When Cd₃Hg₂S₂Te₃ (Cm, #8) ((001)-plane biaxial strain: +1.5%) is calculated with PBE+D3(BJ), the atomic volume is 31 Å3/atom. We ran PBEsol on Mg2TaSb3O12 (Cmm2) and found that its atomic volume is 11 Å3/atom. We ran AM05 on InGaN2 (P3m1) (-3% biaxial strain in the (11-20) plane) and found that its atomic volume is 13 Å3/atom. When Ba₂O₆PbSn (P4/mmm, #123) is calculated with MACE-MPA-0 (machine-learned potential), the atomic volume is 16 Å3/atom. We ran MEAM (force field) on Fe₂MnNi₂ (I4mm, #107) (uniaxial [001] strain of +2%) and found that its atomic volume is 12 Å3/atom. When C₂SiTi (P6₃mc, #186) is calculated with SevenNet-l3i5 (machine-learned potential), the atomic volume is 12 Å3/atom. When copper dialuminide (I4/mmm, #139) is calculated with PBEsol, the atomic volume is 14 Å3/atom. Experimentally, CuAl2 (I4/mcm) has a volume of 14.96 Å³/atom (diffraction). We ran PBE on Cd₅S₄Te (R3m, #160) and found that its atomic volume is 28 Å3/atom. We ran PBE on GeHfO₈Si₂ (I4̄m2, #119) and found that its atomic volume is 11 Å3/atom. We ran EAM (force field) on hcp Ru (P63/mmc) and found that its atomic volume is 14 Å3/atom. When it is measured, the volume is 13.55 Å³/atom (diffraction). When BeHg₂Te₅Zn₂ (R3m, #160) is calculated with PBE, the atomic volume is 31 Å3/atom. We ran PBEsol+D3(BJ)-ATM on indium(III) arsenide ((110)-plane biaxial strain: +2.25%) and found that its atomic volume is 28 Å3/atom. Experimentally, unstrained InAs (F-43m) has a volume of 27.79 Å³/atom (diffraction). When S₅SrZn₄ (R3̄m, #166) is calculated with PET-OMAD-S (machine-learned potential), the atomic volume is 18 Å3/atom. We ran PBEsol+D3 on Al3SbAs2 (P3m1) (-1.5% biaxial strain in the (0001) plane) and found that its atomic volume is 24 Å3/atom. When wurtzite cadmium sulphide (P6₃mc, #186) ((112̄0)-plane biaxial strain: +2.4%) is calculated with Stillinger-Weber (force field), the atomic volume is 26 Å3/atom. Experiment gives unstrained CdS (P63mc) a volume of 25.12 Å³/atom (diffraction). We ran PBEsol on ScCu2PS2 (I4/mmm) and found that its atomic volume is 18 Å3/atom. We ran MACE-MPA-0 (machine-learned potential) on BiNaSeTe (P3m1, #156) (P3m1 configuration, 67% heteroatomic pairs) and found that its atomic volume is 40 Å3/atom. We ran PBE on Ge5SiC2 (R3m) (+2% biaxial strain in the (0001) plane) and found that its atomic volume is 18 Å3/atom. We ran SevenNet-l3i5 (machine-learned potential) on Ba₃Si₈Sr (Cmmm, #65) and found that its atomic volume is 25 Å3/atom. When hexagonal lanthana is calculated with PW91, the atomic volume is 17 Å3/atom. Measurements on La2O3 (Ia-3) find a volume of 18.62 Å³/atom (diffraction). When Fe₃HgNi₄ (Pmmm, #47) ((001)-plane biaxial strain: +1.6%) is calculated with PET-OMat-S (machine-learned potential), the atomic volume is 12 Å3/atom. When MnCoPd2 (Pmmm) (+1% uniaxial strain along [001]) is calculated with MACE-MPA-0 (machine-learned potential), the atomic volume is 14 Å3/atom. We ran PET-MAD-S 1.6 (machine-learned potential) on TiTa2NbC4 (C2/m) (+2% uniaxial strain along [100]) and found that its atomic volume is 11 Å3/atom. We ran MACE-MPA-0 (machine-learned potential) on LiCl (P63mc) (-1.6% biaxial strain in the (0001) plane) and found that its atomic volume is 21 Å3/atom. In experiments on unstrained LiCl (Fm-3m), the volume is 17.00 Å³/atom (diffraction).